DFT results

Ge3Sn3N8 (space group Pm) by PBEsol => crystal density 5.648 g/cc, average nearest-neighbor distance ⟨dNN⟩ 1.899 Å, a-axis length 8.402 Å, b 3.251 Å, lattice parameter c 8.434 Å, lattice angle β of the conventional cell 118.9 °
trigonal lanthanum ferrite (LaFeO3) (space group P3m1), at the lattice parameters of LaScO3 by PBE => net spin moment 1.0 Bohr magnetons per atom [measured: unstrained LaFeO3 (orthorhombic perovskite, Pnma): saturation moment per atom 0.0088 μB (single crystal, in a saturating field, weak ferromagnetic moment of canted antiferromagnet, bulk)]
tetragonal NiPbPd (space group P4/nmm), at the lattice parameters of PdNiGe by PBEsol => ρ0λ along c 27.51 10⁻¹⁶ Ω m²
trigonal Hf2Mo3N6W (space group P3m1), under 4 GPa pressure by r2SCAN => a-axis length 2.899 Å, lattice parameter c 17.23 Å, crystal density 12.08 g/cc, average nearest-neighbor distance ⟨dNN⟩ 2.193 Å, shortest N–neighbor distance in the first coordination shell 2.168 Å, longest N bond length in the first coordination shell 2.257 Å
monoclinic FeNiPdPt (space group P2/m), +4.5% strain applied along the [100] axis by r²SCAN+rVV10 => N(E) within ~0.2 eV of EF 0.786 states/eV per atom, average Fermi velocity 3.708 10⁵ m/s, spin polarization ratio near the Fermi energy -58.43 %, largest local magnetic moment (spin contribution) 3.294 μB
V3Sb2Se3 (space group P-62m), +2.4% uniaxial strain along [0001] by AM05 => net spin moment 0.4 Bohr magnetons per atom
Sn3PbTe4 (space group Pm-3m) by PET-OMat-S (machine-learned potential) => formation energy -0.3 eV/atom
MgGeO3 (space group P4mm), at 1.5 GPa by PBE0@PBE => computed direct band gap 4.902 eV [measured: MgGeO3 (Pbca) at ambient pressure: optical gap 5.68 eV (polycrystal, 295 K, diffuse reflectance)]
rhombohedral IGZO (InGaZnO4) (space group R3m), (0001) in-plane biaxial strain of +1.2% by SevenNet-l3i5 (machine-learned potential) (remark: without LO-TO splitting) => highest Γ-point phonon frequency 599 cm^-1
titanium dioxide-II, -0.5% strain applied along the [001] axis by r²SCAN0 => computed direct band gap 5.349 eV [measured: unstrained TiO2 (anatase, I41/amd): smallest direct gap 3.98 eV (experiment quoted from earlier work)]
LiPbLaHf3O9 (space group P3m1) by MACE-MPA-0 (machine-learned potential) => formation energy -3.2 eV/atom
orthorhombic zirconium silicate (ZrSiO4) (space group Cmmm), under 3 GPa pressure by LDA => mean atomic volume 10 Å³/atom [measured: ZrSiO4 (I41/amd) at ambient pressure: volume 10.90 Å³/atom (diffraction)]
InAlP2 (space group P3m1), +3% uniaxial strain along [1-100], other dimensions held by LDA => mh* (harmonic average over directions) 0.228 mₑ
Ga4S2SeTe, 2D slab, biaxially strained in plane by +2% by PBEsol+D3(BJ) (remark: doubtful) => ionization potential (IP) 5.6 eV
yavapaiite-type BaO8P2Sn, uniaxial [001] strain of +2.4%, laterally clamped by LDA (remark: doubtful) => mh* (harmonic average over directions) 2.304 mₑ
TaCoNiSi2 (space group I-4m2), on the lattice of HfCoNiSi2 by PBEsol => (ρλ)_avg over directions 14.51 10⁻¹⁶ Ω m², basal-plane ρλ 17.02 10⁻¹⁶ Ω m², ρ0λ along c 11.20 10⁻¹⁶ Ω m²